First-principles data

According to PET-OMAD-S (machine-learned potential), monoclinic ordered WAl0.5In0.5O4 in #8 has a cell volume per atom of 10.9 A^3/atom.
At the r2SCAN+D3(BJ) level, CdI2-type ZrTe2 (-1.6% uniaxial strain along [1-100]) shows a DOS within ~0.2 eV of EF of 0.240 states/eV per atom, an average Fermi velocity of 4.237 10⁵ m/s, a strain energy of 1.860 meV per atom and a σ (uniaxial, tension positive) of -1.200 GPa.
According to DFT-r2SCAN, orthorhombic SnPbGe4Si10 in #38 (+1.5% biaxial strain in the (010) plane) has a first-shell Pb bond distance (max.) of 2.642 Å and a relative change in the (010) interplanar spacing of -0.640 %.
At the PBEsol+DMFT level, rhombohedral Ag3CuF8 in #166 shows a maximum dynamically screened moment of a d shell in the paramagnetic state of 0.788 Bohr magnetons and a largest instantaneous d-electron local moment of 0.977 Bohr magnetons.
According to DFT-r2SCAN, orthorhombic La3Ga4 in #71 has an a of 4.256 Å, a lattice constant b of 4.537 Å, a unit cell dimension c of 19.10 Å, a density ρ of 6.265 g/cm^3 and a mean NN distance of 2.832 Å.
At the DFT-r2SCAN level, tetragonal In3PtAu2 in #123 shows a wavenumber of the lowest-lying optical phonon at the Brillouin zone centre (negative if imaginary) of 25.54 cm⁻¹.
At the BEEF-vdW level, tetragonal TiGeO4 in #82 shows a computed Eg (direct) of 4.504 eV.
At the DFT (LDA) level, trigonal VTi2Pt2S10 in #164 shows a computed Eg of 0.00 eV.
At the PET-OMat-S (machine-learned potential) level, tetragonal Ti4CrMoFe2 in #123 (remark: without LO-TO splitting) shows a highest-frequency Γ mode without LO–TO splitting of 321 cm⁻¹.
At the HSE12s level, trigonal Ir2Ni in #164 shows a computed Eg of 0.00 eV.
According to DFT-HSE06, Ta2Zr2S6TeSe in Cm has a ΔEf of -1.29 eV atom⁻¹.
At the DFT (LDA) level, trigonal HgCd2S2Se in #156 shows a bulk modulus B0 of 62 GPa.
According to DFT-PBEsol, trigonal CNb2 in #164 has a cell volume per atom of 13.8 A^3/atom.
At the DFT-r2SCAN level, trigonal PbCdSe2 in #156 (at 2 GPa) (remark: doubtful) shows a CBM effective mass of 0.76 m_0.
According to DFT-r2SCAN, trigonal LiAcFeH6 in #156 has a computed Eg (direct) of 1.118 eV.
According to DFT-HSE06, orthorhombic ordered Al0.625Ga0.375N in #21 (-0.75% uniaxial strain along [100]) has a computed Eg (direct) of 3.735 eV, a strain energy of 0.847 meV per atom and a σ (uniaxial, tension positive) of -3.986 GPa.
According to HSE12s, AlO in Imm2 (on the lattice of GaO) has a computed Eg (direct) of 3.595 eV and a hole effective mass (harmonic mean over directions) of 1.401 m_0.
According to DFT-PBEsol, stannite Cu2ZnGeSe4 in #121 has a cell volume per atom of 21.4 A^3/atom. In the lab, it shows a volume of 21.73 Å³/atom (diffraction).
According to DFT-PBEsol, Y3ScO6 in R-3 has a bulk modulus B0 of 155 GPa.
At the HSE06+D3 level, orthorhombic C2H6Cl5SeTa in #36 (-1% biaxial strain in the (001) plane) shows a cell volume per atom of 17.9 A^3/atom.
At the PET-OMat-S (machine-learned potential) level, Ga5Al3Sb5As3 in Pm shows a cell volume per atom of 28.1 A^3/atom.
At the DFT-HSE06 level, tetragonal MgAg2SiTe4 in #121 (-1.5% uniaxial strain along [110]) shows a CBM effective mass of 0.16 m_0.
According to DFT-PBEsol, BaZn2Si in P63/mmc has a cell volume per atom of 22.6 A^3/atom.
At the DFT-HSE06 level, tetragonal HfCrN in #129 shows a DOS within ~0.2 eV of EF of 0.330 states/eV per atom, a modulus of rigidity (Hill average) of 124.7 GPa, an isotropic Young's modulus in the Voigt–Reuss–Hill (VRH) scheme of 324.1 GPa, an elastic constant C11 of 553.0 GPa, an elastic constant C12 of 183.6 GPa and an elastic constant C13 of 135.7 GPa.
At the DFT-PBEsol level, orthorhombic MnCo3Al2 in #65 (at 8 GPa) shows a cell volume per atom of 10.8 A^3/atom.
According to SOGGA11, monoclinic Al5InNP3As2 in #6 has a wavenumber of the lowest-lying optical phonon at the Brillouin zone centre (negative if imaginary) of 48.34 cm⁻¹.
At the DFT-r2SCAN level, tetragonal FeSc2Si2 in #127 shows a DOS within ~0.2 eV of EF of 0.683 states/eV per atom, a spin polarization near the Fermi level of -9.51 % and a highest spin moment of any atom of 2.292 Bohr magnetons.
At the DFT-PBEsol level, trigonal Cs2NaMnH6 in #164 (+3% biaxial strain in the (0001) plane, other dimensions held) shows a magnetic moment per atom of 0.20 Bohr magnetons per atom.
According to DFT (LDA), orthorhombic TiPdGeSi in #31 has a cell volume per atom of 14.5 A^3/atom.
According to DD-PBE0, monoclinic KMgCuO2 in #13 has a computed Eg of 3.75 eV.
According to MS0, tetragonal MgC4O4 in #141 has a hole effective mass (harmonic mean over directions) of 3.299 m_0.
At the DFT-r2SCAN level, NpS in Fm-3m shows a DOS within ~0.2 eV of EF of 1.824 states/eV per atom, an average Fermi velocity of 1.655 10⁵ m/s, a spin polarization near the Fermi level of 71.01 % and a highest spin moment of any atom of 3.619 Bohr magnetons. Measurements on it find an ordered moment of 0.9 μB (for Np, 4.2 K).